{"formula": "Ca2Ir4ZnSn3", "sg": "P-4m2", "xc": "r²SCAN", "volume [Å³ per atom]": 20.6}
{"formula": "Al₂C₆Cl₁₀N₂S₄", "sg": "P-1, triclinic", "case": "at 1 GPa", "measured": "Al2C6Cl10N2S4 (P-1) at ambient pressure: volume = 22.63 Å³/atom (293 K, diffraction)", "xc": "MACE-MPA-0+D3(BJ) (machine-learned potential)", "remark": "doubtful: it relaxed to a cell whose proportions differ from the given one's by over 8%", "volume [Å³ per atom]": 21.0}
{"formula": "KSe₃", "sg": "C2, monoclinic", "xc": "MACE-MPA-0+D3(BJ) (machine-learned potential)", "volume [Å³ per atom]": 30.1}
{"formula": "AgCrNaO₄", "sg": "I-4, tetragonal", "xc": "r²SCAN", "volume [Å³ per atom]": 17.2}
{"formula": "CoLi₂O₂Se₂Sr₂", "sg": "I4/mmm, tetragonal", "xc": "SevenNet-l3i5 (machine-learned potential)", "remark": "doubtful: it relaxed to a cell whose proportions differ from the given one's by over 8%", "volume [Å³ per atom]": 17.6}
{"formula": "Cl₄I₂K₂W", "sg": "I4/mmm, tetragonal", "xc": "r²SCAN", "volume [Å³ per atom]": 31.4}
{"formula": "Ni2In-type MnNiSi", "xc": "PBEsol", "volume [Å³ per atom]": 11.1}
{"formula": "Hf₃O₈V", "sg": "P-4m2, tetragonal", "xc": "r²SCAN", "volume [Å³ per atom]": 10.5}
{"formula": "ordered Ge₀.₅Si₃.₅C", "sg": "Imm2, orthorhombic", "case": "at 1.5 GPa", "xc": "SevenNet-0 (machine-learned potential)", "volume [Å³ per atom]": 15.4}
{"formula": "CrTe₆Ti₃", "sg": "R-3, rhombohedral", "xc": "PET-OMat-S (machine-learned potential)", "volume [Å³ per atom]": 24.8}
{"formula": "AgAuPd₂W₂", "sg": "Imma, orthorhombic", "xc": "EAM (force field)", "volume [Å³ per atom]": 16.6}
{"formula": "AlAs₃Ga₂", "sg": "Cmc2₁, orthorhombic", "case": "-1% uniaxial strain along [100]", "xc": "MACE-MPA-0+D3(BJ) (machine-learned potential)", "volume [Å³ per atom]": 22.8}